{"formula": "ordered Cd0.5Zn0.5S", "sg": "P3m1", "case": "neutral Cd vacancy defect, simulation box of 36 atoms", "xc": "DFT-PBE", "mean outward shift of the defect site's first shell of neighbours [Å]": -0.148, "largest shift of a host atom [Å]": 0.214}
{"formula": "TiSSe", "sg": "P3m1", "xc": "DFT (LDA)", "density of states within about 0.2 eV of the Fermi level [states/eV per atom]": 0.280}
{"formula": "α-cristobalite SiO2", "sg": "P41212", "case": "(100) surface, 4.9 Å film", "xc": "DFT (LDA)", "computed smallest direct gap [eV]": 5.770, "experimental value": "bulk SiO2 (P42/mnm): optical gap = 8.75 eV (single crystal, 290 K, optical absorption threshold)"}
{"formula": "ScInAl2Zn2O8", "sg": "Pm", "xc": "WC", "formation energy [eV per atom]": -2.5}